Simulation summary

| Compound | Symmetry | System | Theory | Remark | Result | measured |
|---|---|---|---|---|---|---|
| CSb4Zr4 | I4/mmm | - | PBEsol | - | mean density of states in a window of roughly ±0.2 eV centred on E_F 0.849 states/eV per atom | - |
| Au2Cl3 | R-3c | - | AM05 | - | mean density of states in a window of roughly ±0.2 eV centred on E_F 0.857 states/eV per atom | - |
| CaFe2PAs | P3m1 | at 4 GPa | LDA | - | mean density of states in a window of roughly ±0.2 eV centred on E_F 0.794 states/eV per atom; largest local spin magnetic moment μ_spin 0.004 μ_B | - |
| CN3Ti4 | Cmmm | ε_[001] = +0.8%, uniaxial | PBE | - | mean density of states in a window of roughly ±0.2 eV centred on E_F 0.381 states/eV per atom; E_strained − E_unstrained 0.835 meV per atom; tension-positive uniaxial stress 3.582 GPa | - |
| L10 PtPd | P4/mmm | -0.5% biaxial strain in the (001) plane | PBE | - | mean density of states in a window of roughly ±0.2 eV centred on E_F 1.787 states/eV per atom | - |
| C3Nb2Ta | Amm2 | at the lattice parameters of TaNb2N3 | PBE | - | mean density of states in a window of roughly ±0.2 eV centred on E_F 0.737 states/eV per atom | - |
| NiAuSi2 | Pmn21 | - | PBE | - | mean density of states in a window of roughly ±0.2 eV centred on E_F 0.358 states/eV per atom | - |
| BiRuO3 | R3c | +6.75% shear strain between [0001] and [1-100] | r²SCAN | - | mean density of states in a window of roughly ±0.2 eV centred on E_F 0.633 states/eV per atom; E_strained − E_unstrained 14.71 meV per atom; shear stress τ 5.719 GPa | - |
| Re2Cr | P-3m1 | +2.4% biaxial strain in the (10-10) plane, other dimensions held | PBE | - | mean density of states in a window of roughly ±0.2 eV centred on E_F 1.181 states/eV per atom; E_strained − E_unstrained 33.18 meV per atom; average in-plane stress (tensile positive) 15.27 GPa | - |
| AlV | P-6m2 | -0.75% (0001) biaxial strain | PBE | - | mean density of states in a window of roughly ±0.2 eV centred on E_F 0.680 states/eV per atom; E_strained − E_unstrained 1.687 meV per atom; average in-plane stress (tensile positive) -2.567 GPa | - |
| Si2GeSn | R3m | -0.5% uniaxial strain along [11-20] | PBEsol | - | mean density of states in a window of roughly ±0.2 eV centred on E_F 0.065 states/eV per atom; E_strained − E_unstrained 0.209 meV per atom; tension-positive uniaxial stress -0.492 GPa | - |
| MoRu | P4/mmm | - | PBEsol | - | mean density of states in a window of roughly ±0.2 eV centred on E_F 1.023 states/eV per atom; mean magnitude of the group velocity on the Fermi surface 6.224 10⁵ m/s | - |
| Al2O6PbSn | R32 | under an applied pressure of 7.5 GPa | RPBE | doubtful | mean density of states in a window of roughly ±0.2 eV centred on E_F 0.107 states/eV per atom | - |
| AuInSe2 | P3m1 | - | PW91 | - | mean density of states in a window of roughly ±0.2 eV centred on E_F 0.194 states/eV per atom | - |
| cubic SRO | - | - | LDA | not the ground state | mean density of states in a window of roughly ±0.2 eV centred on E_F 0.795 states/eV per atom; DOS spin polarization near E_F 11.53 %; largest local spin magnetic moment μ_spin 0.762 μ_B | SrRuO3 (Pnma): ordered moment 1.4 μB (for Ru, at a low temperature, by neutron diffraction, on a powder) |
| zinc blende iron mononitride | F-43m | - | PBEsol | - | mean density of states in a window of roughly ±0.2 eV centred on E_F 0.645 states/eV per atom; mean magnitude of the group velocity on the Fermi surface 3.713 10⁵ m/s; shear modulus (VRH average) 77.41 GPa; polycrystalline Young's modulus (Hill) 213.9 GPa; C11 363.6 GPa; C12 270.9 GPa | - |
| AgAl3 | P4/mmm | -3% (001) biaxial strain | PBE | doubtful | mean density of states in a window of roughly ±0.2 eV centred on E_F 0.350 states/eV per atom; mean magnitude of the group velocity on the Fermi surface 9.572 10⁵ m/s | - |
| CHfSiTi | R3m | +4.5% (0001) biaxial strain | r²SCAN | - | mean density of states in a window of roughly ±0.2 eV centred on E_F 0.434 states/eV per atom; mean magnitude of the group velocity on the Fermi surface 4.555 10⁵ m/s; average in-plane stress (tensile positive) 10.02 GPa | - |
| rock-salt NbC | Fm-3m | - | PBEsol | - | mean density of states in a window of roughly ±0.2 eV centred on E_F 0.359 states/eV per atom; mean magnitude of the group velocity on the Fermi surface 8.171 10⁵ m/s; shear modulus (VRH average) 215.0 GPa; polycrystalline Young's modulus (Hill) 527.5 GPa; C11 717.5 GPa; C12 123.9 GPa | shear modulus 200 GPa (cubic, 293 K), Young's modulus 580 GPa, C11 620 GPa (rock salt, single crystal), C12 200 GPa (rock salt, single crystal) |
| AuCoSi4 | R-3m | +1.6% (10-10) biaxial strain | vdW-DF | - | mean density of states in a window of roughly ±0.2 eV centred on E_F 0.364 states/eV per atom | - |
| BaSb2 | P6/mmm | - | LDA | - | mean density of states in a window of roughly ±0.2 eV centred on E_F 0.619 states/eV per atom; mean magnitude of the group velocity on the Fermi surface 4.984 10⁵ m/s | - |
| Au2Bi2PNCl2 | R3m | at 3 GPa | r²SCAN | - | mean density of states in a window of roughly ±0.2 eV centred on E_F 0.281 states/eV per atom | - |
| Ag2NiSn | Fm-3m | on the lattice of Cu2NiSn | LDA | - | mean density of states in a window of roughly ±0.2 eV centred on E_F 0.354 states/eV per atom; mean magnitude of the group velocity on the Fermi surface 8.986 10⁵ m/s; largest local spin magnetic moment μ_spin 0.000 μ_B | - |
| N2VW | P3m1 | shear strain of +3.6% between the [1-100] and [11-20] directions | r²SCAN | - | mean density of states in a window of roughly ±0.2 eV centred on E_F 0.636 states/eV per atom; E_strained − E_unstrained 3.356 meV per atom; shear stress τ 2.607 GPa | - |